DFT-HSE06 predicts that L21 GaCo2Ta (biaxial ε∥ = -2.4%, (001) plane) has a computed band gap of 0.00 eV.
GW (G₀W₀@r2SCAN) predicts that Li4HfPtO6 in C2 has a computed band gap of 4.54 eV.
DFT-HSE06 predicts that AlGa2PAs2 in P3m1, No. 156 has a computed band gap of 1.95 eV.
DFT-HSE06 gives ZnBeS2 in P3m1, No. 156 a computed band gap of 4.19 eV.
DFT-HSE06 gives Bi2CuF8 in C2/m, No. 12 a computed band gap of 4.08 eV.
GLLB-SC gives Ca4AsP11 in P1, No. 1 (biaxial ε∥ = +1%, (100) plane) a computed band gap of 2.11 eV.
PBEsol0 gives SnHfCa2O6 in C2/m, No. 12 (at the lattice parameters of Sr2HfSnO6) a computed band gap of 5.96 eV.
DFT-HSE06 predicts that NiBaAs in P-6m2, No. 187 has a computed band gap of 0.00 eV.
DFT-HSE06 gives Ca3La4O9 in R32 a computed band gap of 4.83 eV.
HSEsol gives AlCuRh2 in Fm-3m, No. 225 a computed band gap of 0.00 eV.
DFT-HSE06 predicts that A15 AuNb3 has a computed band gap of 0.00 eV. In experiments on AuNb3 (Pm-3n), the band gap is 0 eV (A15, a metal, no gap).
DFT-HSE06 predicts that delafossite AgAlO2 in R-3m (-1.5% biaxial strain in the (10-10) plane) has a computed band gap of 2.99 eV. Experimentally, unstrained AgAlO2 (R-3m) has an optical gap of 3.6 eV (powder, diffuse reflectance).
DFT-HSE06 gives Rh6Sc2B in Fm-3m, No. 225 (at the lattice parameters of Ti2Rh6B) a computed band gap of 0.00 eV.
DD-PBE0 predicts that Pd2RbCs3Te4 in C2, No. 5 has a computed band gap of 1.45 eV.
DFT (LDA) gives Li4BaAs2 in R-3m, No. 166 a computed band gap of 0.52 eV.
DFT (LDA) predicts that Al2Ga2P2BiSb in Pmm2, No. 25 has a computed band gap of 0.00 eV.
DFT-HSE06 gives InSc2Cu3O6 in C2/m, No. 12 a computed band gap of 3.17 eV.
TASK gives WAl2O6 in P-31m, No. 162 (P = 7.5 GPa) a computed band gap of 3.39 eV.
HISS predicts that VYOSe2 in C2/m, No. 12 (remark: doubtful) has a computed band gap of 0.95 eV.
HSE06+D3 gives BSCl in P21/m, No. 11 a computed band gap of 3.36 eV.
HISS predicts that AlV2 in Cmcm, No. 63 (biaxial ε∥ = +2%, (010) plane) has a computed band gap of 0.00 eV.
rVV10 predicts that CoSiO3 in Pmma (remark: doubtful: the cell isn't fully relaxed) has a computed band gap of 0.00 eV.
PBEsol+DMFT gives Sn4TiHf in I422, No. 97 a computed band gap of 0.00 eV.
DFT-HSE06 predicts that RhNa2 in Fm-3m, No. 225 (P = 3 GPa) has a computed band gap of 0.00 eV.
r2SCANh gives AlScN2 in R-3m, No. 166 (under uniaxial strain of -2.4% in the [11-20] direction) a computed band gap of 1.81 eV.
DD-RSH-CAM gives MgLiNaTe2 in P3m1, No. 156 a computed band gap of 3.09 eV.
DFT-HSE06 gives PbVO2 in R-3m, No. 166 (under uniaxial strain of +1% in the [1-100] direction) a computed band gap of 0.00 eV.
DFT-HSE06 predicts that BiLu2AsO8 in C2, No. 5 (biaxial ε∥ = +1.2%, (001) plane) (remark: doubtful: the cells may differ in a second way, such as a distortion that only some of them made, so their differences needn't come from the stated change) has a computed band gap of 3.07 eV.
GW (G₀W₀@HSE06) gives rubidium calcium hydride in Pm-3m, No. 221 a computed band gap of 6.36 eV.
DFT-HSE06 gives MgMn4Se2Te3 in I-4m2 a computed band gap of 1.70 eV.
revTPSS gives KTlInBr3 in Imm2 a computed band gap of 2.46 eV.
r2SCAN0 predicts that rhombohedral erbium oxyfluoride has a computed band gap of 7.90 eV.